Calculated properties

formula & space group & case & theory & remark & result & experiment \\
\hline
CoVGe & P63/mmc & - & WC & doubtful: the average over energy may be far from the value at the Fermi level itself, and can even change the other way & density of states within about 0.2 eV of the Fermi level 1.055 states/eV per atom & - \\
Nb4B2SnSe & P-6m2 & - & GGA-PBEsol & - & volume 15.4 Å³ per atom & - \\
In3AlN2PAs & P1 & under uniaxial strain of -2% in the [001] direction & M08-SO & - & theoretical smallest direct gap 2.982 eV & - \\
Zn5MgS3Se3 & P3m1 & +2.4% (0001) biaxial strain & r2SCAN+D3(BJ)-ATM & - & mean electronic relative permittivity 5.527; long-wavelength refractive index (mean over directions) 2.351; birefringence (extraordinary less ordinary index) -0.042 & - \\
BeO & Pm-3n & at 5 GPa & GGA-PBEsol & without LO-TO splitting & highest zone-center phonon frequency 1055 cm⁻¹ & BeO (bromellite, P63mc) at ambient pressure: highest zone-centre phonon 1097 cm⁻¹ (Raman) \\
PtNiB2 & Pmn21 & on the lattice of CoNiB2 & r²SCAN & - & mean distance to the nearest neighbour 1.888 Å; mean distance from the Pt site to its 7 nearest neighbours 2.224 Å & - \\
SrAlPdGe2 & I-4m2 & - & r2SCAN+SOC & - & formation energy -0.63 eV per atom & - \\
SnHfSSe3 & P3m1 & external pressure of 2 GPa & HSE06+D3 & - & theoretical band gap 0.88 eV & - \\
AsS2 & P21 & - & TASK & - & theoretical band gap 1.85 eV & - \\
Sn2TiS2Se4 & P-3m1 & +3% biaxial strain in the (0001) plane & r2SCAN+D3(BJ) & - & lattice constant a 3.812 Å; lattice constant c 17.76 Å; density 4.942 g/cm³; mean distance to the nearest neighbour 2.644 Å; shortest distance from Se to its first shell of neighbours 2.707 Å; longest distance from Se to its first shell of neighbours 2.708 Å & - \\
GaHf2Sb3 & P-4m2 & external pressure of 1.5 GPa & HSE & - & volume 21.7 Å³ per atom & - \\
Mg2RaSeS2 & Immm & - & r²SCAN & - & hole mass (harmonic mean over directions) 0.471 m_e & - \\
GaInMg2Ba & I4mm & - & r2SCAN+D3(BJ)-ATM & - & density of states within about 0.2 eV of the Fermi level 0.455 states/eV per atom & - \\
CoInK2O4 & Cm & - & PET-OMat-S (machine-learned potential) & - & volume 19.5 Å³ per atom & - \\
L12 Ir3Ta & - & external pressure of 2 GPa & GGA-PBEsol & - & volume 14.6 Å³ per atom & Ir3Ta (Pm-3m) at ambient pressure: volume 14.70 Å³/atom (diffraction) \\
NbZrHf2N4 & Pmmm & - & GGA-PBEsol & - & elastic Debye temperature 564.9 K & - \\
CuSrH3 & Cmc21 & external pressure of 2.5 GPa & GGA-PBEsol & doubtful & mean electronic relative permittivity 6.802; long-wavelength refractive index (mean over directions) 2.608 & - \\
Cd4HgSeTe4 & I-4 & -2.4% uniaxial strain along [110] & r2SCAN0+SOC & - & volume 33.1 Å³ per atom & - \\
NbVO5 & Ama2 & +2.4% biaxial strain in the (001) plane & r²SCAN & - & volume 20.3 Å³ per atom & - \\
ordered InP0.75As0.25 & Amm2 & - & PET-MAD-S 1.6 (machine-learned potential) & - & mean lattice thermal conductivity at 300 K 38.95 W/(m K); mean lattice thermal conductivity at 300 K with a single isotope of each element 39.09 W/(m K) & - \\
GaIrTiSr & F-43m & - & GGA-PBEsol & - & formation energy -0.14 eV per atom & - \\
ordered Hg0.4Mg0.6S0.4Te0.6 & R3m & - & r²SCAN & - & volume 30.1 Å³ per atom & - \\
RbAg2AuS2 & C2/m & +1.6% biaxial strain in the (010) plane & optB88-vdW & doubtful: it relaxed to a cell whose proportions differ from the given one's by over 8% & volume 28.1 Å³ per atom & - \\
Bi2STeCl2 & P3m1 & under uniaxial strain of +2% in the [0001] direction & rVV10 & - & lowest optical phonon at the zone centre (negative if imaginary) 20.10 cm⁻¹ & - \\